Calculations on Hf2ZrVO8 (No. 65) with r2SCAN+rVV10 (remark: doubtful: it includes the strain energy of another functional's geometry) yield a formation energy from the elements of -3.55 eV atom⁻¹.
With LDA, we obtain for MgCdZnO3 (Cm) (+1.5% biaxial strain in the (001) plane) (remark: doubtful) a hole eff. mass (directional harmonic avg.) of 0.540 m_0.
With Stillinger-Weber (force field), we obtain for wurtzite GaN ([1-100] axis strained uniaxially by +2%) a V/N of 11.6 Å³ per atom. Experimentally, unstrained GaN (P63mc) has a volume of 11.52 Å³/atom (diffraction).
Calculations on TaZrC (No. 156) (lattice fixed to that of TaVC) with optB88-vdW yield a density of states within about 0.2 eV of the Fermi energy of 0.606 states/eV per atom and a mean Fermi velocity ⟨vF⟩ of 4.022 10⁵ m/s.
With PBE+D3(BJ), we obtain for cuprite Cu2O (strained +3% in shear between [001] and [110]) an electron effective mass of 0.94 m_0. Experimentally, unstrained Cu2O (cuprite, Pn-3m) has an electron mass of 0.98 m_e (cyclotron resonance).
With LDA, we obtain for WTiSSe3 (No. 156) a V/N of 19.4 Å³ per atom.
With r2SCAN, we obtain for CsKMoF6 (No. 216) a magnetic moment per atom of 0.22 μB/atom.
With PBEsol, we obtain for TlIn2P3 (No. 156) (+4.5% [1-100] uniaxial strain, lateral dimensions fixed) a calculated E_gap of 0.00 eV.
Calculations on BaZnO2 (P3121) (-0.75% biaxial strain in the (0001) plane) with CHGNet 0.3.0 (machine-learned potential) yield a V/N of 17.5 Å³ per atom. As measured, unstrained BaZnO2 (P3121) has a volume of 16.84 Å³/atom (diffraction).
With r2SCAN, we obtain for Cu2ZnSnO4 (No. 164) a density of states within about 0.2 eV of the Fermi energy of 0.356 states/eV per atom, a spin polarisation near the Fermi level of -69.01 % and a maximum spin magnetic moment on a single atom of 0.183 μ_B.
Calculations on WVO4 (No. 65) with PBE yield a density of states within about 0.2 eV of the Fermi energy of 0.442 states/eV per atom, a spin polarisation near the Fermi level of 58.89 % and a maximum spin magnetic moment on a single atom of 1.674 μ_B.
With PET-OMat-S (machine-learned potential), we obtain for YZn2Si2 (P-3m1) a wavenumber of the lowest-lying optical phonon at the Brillouin zone centre (negative if imaginary) of 72.63 cm⁻¹.
With PBEsol, we obtain for WN (No. 194) (-4.5% equibiaxial strain in (0001), other strain components zero) a mean distance to the closest neighbouring atom of 2.107 Å, a min. W–1NN distance of 2.092 Å and a longest W–X distance (X = first-shell neighbor) of 2.152 Å.
With r2SCAN+rVV10, we obtain for HfZrNb2O8 (No. 6) (remark: doubtful: it includes the strain energy of another functional's geometry) a formation energy from the elements of -3.21 eV atom⁻¹.
With LDA (VWN), we obtain for ordered Ga0.5Al0.5Sb (No. 115) a calculated lowest direct bandgap of 0.168 eV.
Calculations on PbZr3O4Cl6 (Fm-3m) (at 12 GPa) with PBEsol yield a lattice parameter a of 11.93 Å, a crystallographic density Dx of 5.924 g/cc, a mean distance to the closest neighbouring atom of 2.363 Å and a mean Cl-site bond distance (CN = 2) of 2.566 Å.
Calculations on NiRu2Zn (No. 123) with AM05 yield a formation energy from the elements of 0.21 eV atom⁻¹.
Calculations on TaW3N4 (No. 38) (+2% biaxial strain parallel to (001)) with BLYP yield a V/N of 11.2 Å³ per atom.
With MACE-MPA-0 (machine-learned potential), we obtain for GaAlO3 (No. 8) (+1.5% equibiaxial strain in (100), other strain components zero) an energy difference ΔE with respect to the unstrained lattice of 5.501 meV/atom and an average in-plane normal stress (+ tensile, − compressive) of 5.558 GPa.
Calculations on LuAl2GaO6 (No. 146) with SevenNet-l3i5 (machine-learned potential) yield a wavenumber of the lowest-lying optical phonon at the Brillouin zone centre (negative if imaginary) of 143.7 cm⁻¹.
Calculations on Sc2TiN2O2 (P-6m2) with HSE06 yield a calculated E_gap of 1.32 eV.
Calculations on NbRu3Al2 (No. 65) with MACE-MPA-0 (machine-learned potential) yield a V/N of 14.6 Å³ per atom.
With r2SCAN, we obtain for Li2AsPS6 (No. 8) (+3% equibiaxial strain in (100), other strain components zero) an electron effective mass of 2.26 m_0.
Calculations on Bi2Co2Al2O9 (No. 55) with PBE+U yield a V/N of 12.2 Å³ per atom.